Computed values

Crystal  Space group  Case  experiment  Method  Remark  Result
V  Im-3m  -1.5% uniaxial strain along [111]  unstrained V (Im-3m): plasma energy = 5.2 eV, plasma energy = 4.9 eV (295 K, Drude fit), plasma energy = 5.16 eV (Drude fit by eye to infrared optical constants)  TASK  -  average Fermi velocity 4.338 10⁵ m/s; direction-averaged Drude plasma frequency 8.384 eV; bare in-plane plasma frequency ωp,ab 8.386 eV; Drude ħω_p (c-axis component) 8.379 eV; (ρλ)_avg over directions 3.533 10⁻¹⁶ Ω m²; ab-plane ρ × λ 3.503 10⁻¹⁶ Ω m²
InGa2Al3P6  No. 115  -  -  PBEsol+D3  -  formation enthalpy -0.4 eV atom⁻¹
Mg2CdTeO6  No. 146  -  -  HSE06 hybrid DFT  -  CBM effective mass 0.35 m₀
VAu7  No. 225  -  -  r2SCAN meta-GGA  -  atomic volume 17 Å³ per atom
YBiV2O8  No. 119  -  -  PET-OMat-S (machine-learned potential)  -  ΔE_mix vs. I41/amd YVO4 and I41/amd BiVO4 4.004 meV/atom
ordered FrCs1.5Rb0.5H3  No. 8  -  -  DFT (PBEsol)  -  formation enthalpy -0.2 eV atom⁻¹
ZnCdOS  No. 9  -  -  HSE06 hybrid DFT  -  formation enthalpy -1.0 eV atom⁻¹
ordered Hf0.25Zr0.5Ti0.25O2  No. 6  at 1.5 GPa  -  HISS  -  calculated energy band gap 5.9 eV
W2V3C5  No. 187  -  -  r2SCAN meta-GGA  -  density of states N(E) averaged over approximately EF ± 0.2 eV 0.679 states/eV per atom
ScVO2Br2  No. 25  -  -  optB88-vdW  -  total magnetic moment per atom 0.3 μ_B/atom
Al3Au4Zn  No. 123  -  -  r2SCAN meta-GGA  -  calculated energy band gap 0.0 eV
Zr4In  No. 87  -  -  DFT-LDA  -  atomic volume 21 Å³ per atom
BaCoCu2O4  No. 123  -  -  DFT (PBEsol)  without LO-TO splitting  highest phonon wavenumber at q = 0 (without LO–TO splitting) 581 1/cm
Ge2Si3C2  No. 160  at 2 GPa  -  r2SCAN meta-GGA  -  a-axis length 3.417 Å; lattice constant c 61.13 Å; density ρ 4.087 g/cc; average nearest-neighbor distance ⟨dNN⟩ 2.038 Å; minimum first-shell distance around Si 1.880 Å; distance from Si to its farthest first-shell neighbor 2.382 Å
Ba4Tl3InBi4  No. 8  -  -  r2SCAN meta-GGA  -  formation enthalpy -0.8 eV atom⁻¹
Fr2K2OI2  I4/mmm  -  -  PBE0-1/3  -  atomic volume 42 Å³ per atom
Mn2FePb  No. 123  -  -  DFT (PBEsol)  -  a-axis length 3.970 Å; lattice constant c 3.694 Å; density ρ 10.64 g/cc; average nearest-neighbor distance ⟨dNN⟩ 2.711 Å; average bond length from Pb to its 12 closest atoms 2.743 Å
HfTiMoAu  No. 99  -  -  DFT-LDA  -  formation enthalpy -0.4 eV atom⁻¹
TaCoGe  No. 129  +1.5% uniaxial strain along [001], other dimensions held  -  r²SCAN-L  -  density of states N(E) averaged over approximately EF ± 0.2 eV 0.428 states/eV per atom
ordered ZrCuGe0.5Si0.5Sb  No. 115  -  -  HSE06 hybrid DFT  -  density of states N(E) averaged over approximately EF ± 0.2 eV 0.123 states/eV per atom
RuP4  No. 20  -  -  HSE06 hybrid DFT  -  lowest Γ-point phonon frequency excluding acoustic modes (imaginary reported as negative) 152.2 1/cm
AgCuIn2Te4  No. 121  -1% biaxial strain in the (001) plane  -  r2SCAN meta-GGA  -  atomic volume 32 Å³ per atom
AgAlSTe  No. 24  -  -  r2SCAN meta-GGA  -  CBM effective mass 0.22 m₀
MgMoO4  C2/c  -  MgMoO4 (C2/m): band gap = 4.97 eV (single crystal, optical absorption edge)  HSE06 hybrid DFT  -  calculated energy band gap 4.4 eV